ZrPdSn [P63/mmc] was studied in r²SCAN, where its volume equals 19.3 Å³/atom. Experiment gives ZrPdSn (F-43m) a volume of 21.05 Å³/atom (diffraction).

the molybdenum tungsten oxide MoW3O12 [#75] was studied in B3PW91 (remark: doubtful: it includes the strain energy of another functional's geometry), where its energy of mixing from WO3 and MoO3 in the P4/ncc structure equals 4.141 meV/atom.

Within HSE06, Zn7Se6Te [#44] is found to have a theoretical band gap of 1.86 eV.

Within LDA, the yttrium nickel phosphide YNiP [#194] is found to have a formation energy of -1.35 eV/atom.

TaAuCu [P-6m2] was studied in HSE06, where its elastic constant C13 equals 103.2 GPa, its elastic constant C33 equals 410.2 GPa, its elastic constant C44 equals 47.48 GPa, its Poisson's ratio (Hill average) equals 0.320, its longitudinal speed of sound in a polycrystal equals 4.344 km/s and its transverse speed of sound in a polycrystal equals 2.234 km/s.

WC-type molybdenum monophosphide (+1.6% uniaxial strain along [1-100]) was studied in r²SCAN, where its volume equals 14.5 Å³/atom. Experimentally, unstrained MoP (P-6m2) has a volume of 14.35 Å³/atom (diffraction).

Al4NPSbAs [#82] was studied in PET-OMat-S (machine-learned potential), where its bulk modulus equals 84 GPa.

LaBrI2 [#11] was studied in r²SCAN, where its hole mass (harmonic mean over directions) equals 0.756 m_e.

the tantalum zirconium carbide TaZr3C4 [#221] was studied in GGA-PBEsol, where its electron-phonon coupling constant λ equals 0.426 and its electrons' mean free path at 300 K equals 8.606 nm.

Within vdW-DF3-opt1, Au2CuSi [P4/mmm] is found to have a formation energy of 0.07 eV/atom.

Li4OCl2 [#139] was studied in GGA-PBEsol, where its static dielectric constant equals 16.5.

Within PET-OMat-S (machine-learned potential), InAl3AsSb3 [#8] (at 3 GPa) is found to have a lowest optical phonon at the zone centre (negative if imaginary) of 27.88 cm⁻¹.